{"formula": "TiP-type zirconium monoarsenide", "case": "ε_biax = +2% in the (0001) plane", "xc": "DFT (PBEsol)", "(0001) out-of-plane strain [%]": -1.812}
{"formula": "barium chloride (BaCl2)", "sg": "Fm-3m", "case": "fixed SrCl2 cell", "xc": "revPBE+D3", "ν (Hill average)": 0.386, "longitudinal sound speed in the polycrystalline material [km s⁻¹]": 4.173, "polycrystalline shear wave velocity [km s⁻¹]": 1.799, "θD from the mean sound velocity [K]": 196.1}
{"formula": "AlBaGe", "sg": "I41md", "xc": "DFT (PBEsol)", "cell volume per atom [Å³ per atom]": 27.1}
{"formula": "fluorite cadmium fluoride", "case": "ε_biax = +0.75% in the (001) plane", "xc": "GW (G0W0@PBE)", "theoretical energy band gap [eV]": 5.41, "experiment": "unstrained CdF2 (Fm-3m): band gap = 8.0 eV (approximate)"}
{"formula": "AlGeNa", "sg": "P4/nmm", "xc": "PET-MAD-S 1.6 (machine-learned potential)", "formation energy [eV per atom]": -0.26}
{"formula": "AlBP2", "sg": "P-4m2", "case": "-2.25% equibiaxial strain in (110), other strain components zero", "xc": "PBE0@PBE", "theoretical energy band gap [eV]": 1.74}
{"formula": "LuN", "sg": "Fm-3m", "xc": "DFT-LDA", "density of states N(E) averaged over approximately EF ± 0.2 eV [states/eV per atom]": 0.052}
{"formula": "GeLiY", "sg": "P63mc", "xc": "PET-OMat-S (machine-learned potential)", "cell volume per atom [Å³ per atom]": 20.1}
{"formula": "rhombohedral germanium telluride", "case": "ε_[1-100] = -1%, uniaxial", "xc": "DFT (PBEsol)", "remark": "doubtful: the gap is so narrow that the bands may be inverted", "direction-averaged hole mass mh (harmonic mean) [m0]": 0.120, "experiment": "GeTe (R3m): hole mass = 0.3 m_e (2e+20 carriers per cm³, density-of-states)"}
{"formula": "Cr3Si-type PtV3", "xc": "LAK", "remark": "doubtful: it includes the strain energy of another functional's geometry", "formation energy [eV per atom]": -0.47}
{"formula": "ordered K0.25Na0.75H", "sg": "Pm-3m", "xc": "r2SCAN meta-GGA", "cell volume per atom [Å³ per atom]": 16.3}
{"formula": "CsCl-type ruthenium aluminide", "case": "+2.4% equibiaxial strain in (001), other strain components zero", "xc": "SevenNet-0 (machine-learned potential)", "remark": "without LO-TO splitting", "highest Γ-point phonon frequency [cm^-1]": 152}
{"formula": "rock-salt yttrium monoselenide", "xc": "DFT (PBEsol)", "remark": "doubtful", "room-temperature resistivity [uOhm cm]": 30.1}
{"formula": "L12 scandium trialuminide", "xc": "DFT (PBEsol)", "cell volume per atom [Å³ per atom]": 16.8}
{"formula": "ordered Cs0.75K0.25I", "sg": "Pm-3m", "xc": "PET-OMAD-S (machine-learned potential)", "formation energy [eV per atom]": -1.63}
{"formula": "nickel carbide (Ni3C)", "sg": "P6322", "case": "fixed Ni3N cell", "xc": "DFT (PBE)", "density of states N(E) averaged over approximately EF ± 0.2 eV [states/eV per atom]": 0.669}
{"formula": "α-zirconium", "case": "external pressure of 3 GPa", "xc": "DFT (PBEsol)", "compression modulus [GPa]": 108, "experiment": "Zr (alpha (hcp), P63/mmc) at ambient pressure: bulk modulus = 93.55 GPa (hydrostatic synchrotron XRD in diamond anvil cell)"}
{"formula": "zinc-blende silicon carbide", "xc": "PBEsol on HSE06 bands + SOC", "electron mobility (directional average, 300 K) [cm²/(V s)]": 2025, "electron mobility parallel to the applied stress at 300 K [cm²/(V s)]": 2025, "μn (⊥ stress, avg., 300 K) [cm²/(V s)]": 2025, "directionally averaged hole mobility at 300 K [cm²/(V s)]": 169.0, "μp (∥ stress, 300 K) [cm²/(V s)]": 169.0, "average hole mobility perpendicular to the stress at 300 K [cm²/(V s)]": 169.0, "experiment": "electron mobility = 1000 cm²/(V s) (3C, 300 K, Hall mobility), hole mobility = 100 cm²/(V s) (3C, 298 K, low doping)"}
{"formula": "L11 CuNi", "xc": "DFT (PBEsol)", "cell volume per atom [Å³ per atom]": 10.8}
{"formula": "titanium nitride (TiN)", "case": "ε_[111] = +2%, uniaxial", "xc": "DFT (PBEsol)", "ρ0λ within the basal plane [10⁻¹⁶ Ω m²]": 5.865, "c-axis resistivity scaling figure of merit (ρ0λ) [10⁻¹⁶ Ω m²]": 6.285, "elastic strain energy [meV per atom]": 4.852, "longitudinal stress in uniaxial tension (+) or compression (−) [GPa]": 8.670}
{"formula": "ordered Sc0.5In0.5N", "sg": "P3m1", "xc": "DFT (PBEsol)", "remark": "without LO-TO splitting", "highest Γ-point phonon frequency [cm^-1]": 619}
{"formula": "zinc-blende ZnSe", "sg": "F-43m", "case": "-2% biaxial strain in the (001) plane", "xc": "DFT (PBEsol)", "D_calc [g/cc]": 5.464, "mean NN distance [Å]": 2.425, "smallest first-neighbour distance of zinc [Å]": 2.425, "distance from zinc to the furthest atom in its first coordination sphere [Å]": 2.425, "(001) out-of-plane strain [%]": 2.375, "experiment": "unstrained ZnSe (cubic, F-43m): density = 5.26 g/cm³"}
{"formula": "HfRh2In", "sg": "Fm-3m", "xc": "PET-OMAD-S (machine-learned potential)", "formation energy [eV per atom]": -0.76}
{"formula": "TaW2", "sg": "P-3m1", "xc": "DFT (PBEsol)", "c-axis resistivity scaling figure of merit (ρ0λ) [10⁻¹⁶ Ω m²]": 8.394}
{"formula": "GaInN3Sc", "sg": "P3m1", "xc": "PET-MAD-S 1.6+D3(BJ) (machine-learned potential)", "formation energy [eV per atom]": -0.83}
{"formula": "ThCr2Si2-type As2LaPd2", "xc": "revPBE", "density of states N(E) averaged over approximately EF ± 0.2 eV [states/eV per atom]": 0.329}
{"formula": "epsilon-ZrH2", "sg": "I4/mmm", "case": "at 15 GPa", "xc": "PET-OMAD-S (machine-learned potential)", "cell volume per atom [Å³ per atom]": 8.1, "experiment": "ZrH2 (I4/mmm) at ambient pressure: volume = 9.09 Å³/atom (diffraction)"}
{"formula": "ordered Zr0.5Ti0.5C", "sg": "P4/nmm", "case": "(2,2) superlattice", "xc": "WC", "theoretical energy band gap [eV]": 0.00}
{"formula": "Li4SeS", "sg": "P4/mmm", "xc": "DFT (PBEsol)", "modulus of rigidity (Hill average) [GPa]": 29.96, "modulus of elasticity (Hill average) [GPa]": 71.41, "highest phonon frequency at q = 0 for the cell used in the calculation [cm^-1]": 491.7, "formation energy referenced to the Fm-3m phases of Li2S and Li2Se [meV per atom]": 6.453, "ν (Hill average)": 0.192, "longitudinal sound speed in the polycrystalline material [km s⁻¹]": 5.769}
{"formula": "copper diselenide (CuSe2)", "sg": "Pa-3", "xc": "DFT (PBEsol)", "formation energy [eV per atom]": -0.11, "experiment": "CuSe2 (phase not stated): formation enthalpy = -10.3 kcal/mol (298 K)"}
{"formula": "diplatinum silicide (Pt2Si)", "sg": "I4/mmm", "case": "external pressure of 5 GPa", "xc": "DFT (PBEsol)", "remark": "without LO-TO splitting", "highest Γ-point phonon frequency [cm^-1]": 361}
{"formula": "B1 scandium nitride", "xc": "RPBE", "cell volume per atom [Å³ per atom]": 11.8, "experiment": "volume = 10.94 Å³/atom (diffraction)"}